Within PET-OMat-S (machine-learned potential), Hf2WTiO8 in Cmm2 (remark: without LO-TO splitting) is found to have a maximum zone-center phonon frequency (no LO-TO splitting) of 758 cm^-1. YNbO4 in Cmmm (at 4.5 GPa) was studied in MACE-MPA-0 (machine-learned potential) (remark: without LO-TO splitting), where its maximum zone-center phonon frequency (no LO-TO splitting) equals 767 cm^-1. Experiment gives YNbO4 (M fergusonite (monoclinic), C2/c) at ambient pressure a highest zone-centre phonon of 832 cm⁻¹ (Raman-active modes only, Raman spectroscopy). Within PBE+D3, GaAg₂Li in Fm-3m (on the lattice of LiAg2Al) (remark: without LO-TO splitting) is found to have a maximum zone-center phonon frequency (no LO-TO splitting) of 357 cm^-1. ordered In₀.₅Ga₀.₅S in P-3m1 was studied in PET-OMAD-S+D3(BJ) (machine-learned potential) (remark: without LO-TO splitting), where its maximum zone-center phonon frequency (no LO-TO splitting) equals 331 cm^-1. Within DFT-r2SCAN, hexagonal close-packed Ni (+1.6% uniaxial strain along [1-100]) (remark: without LO-TO splitting) is found to have a maximum zone-center phonon frequency (no LO-TO splitting) of 290 cm^-1. Within PET-OMat-S (machine-learned potential), anatase TiO₂ in I4₁/amd (+4.5% shear strain between [100] and [001]) (remark: without LO-TO splitting) is found to have a maximum zone-center phonon frequency (no LO-TO splitting) of 611 cm^-1. When unstrained TiO2 (anatase, I41/amd) is measured, the highest zone-centre phonon is 639 cm⁻¹ (powder, Raman). Within DFT-PBE, ordered PbZr₀.₅Ti₀.₅O₃ in P4/mmm (remark: without LO-TO splitting) is found to have a maximum zone-center phonon frequency (no LO-TO splitting) of 708 cm^-1. Within PET-MAD-S 1.6 (machine-learned potential), ordered HgS₀.₅Se₀.₅ in P-4m2 (+1% uniaxial strain along [001], other dimensions held) (remark: without LO-TO splitting) is found to have a maximum zone-center phonon frequency (no LO-TO splitting) of 215 cm^-1. B1 HfN was studied in TPSS (remark: without LO-TO splitting), where its maximum zone-center phonon frequency (no LO-TO splitting) equals 508 cm^-1. In₂AuNi in P2/m was studied in PET-OMat-S (machine-learned potential) (remark: without LO-TO splitting), where its maximum zone-center phonon frequency (no LO-TO splitting) equals 210 cm^-1. Within DFT-PBEsol, MoHfN₂ in P-6m2 (-1% biaxial strain in the (0001) plane) (remark: without LO-TO splitting) is found to have a maximum zone-center phonon frequency (no LO-TO splitting) of 530 cm^-1. NiPt₂Co in R-3m was studied in EAM (force field) (remark: without LO-TO splitting), where its maximum zone-center phonon frequency (no LO-TO splitting) equals 253 cm^-1. Na in P63/mmc was studied in DFT-PBE (remark: without LO-TO splitting), where its maximum zone-center phonon frequency (no LO-TO splitting) equals 129 cm^-1. ordered Sn₀.₅Ge₃.₅Pb₃ in C2 was studied in PET-OMat-S (machine-learned potential) (remark: without LO-TO splitting), where its maximum zone-center phonon frequency (no LO-TO splitting) equals 193 cm^-1. h-BN in P63/mmc was studied in rev-vdW-DF2 (remark: without LO-TO splitting), where its maximum zone-center phonon frequency (no LO-TO splitting) equals 1346 cm^-1. Experiment gives it a highest zone-centre phonon of 1370 cm⁻¹ (hexagonal, Lorentz oscillator parameters from literature infrared data). 2H-Ag was studied in PET-OMat-S (machine-learned potential) (remark: without LO-TO splitting), where its maximum zone-center phonon frequency (no LO-TO splitting) equals 158 cm^-1.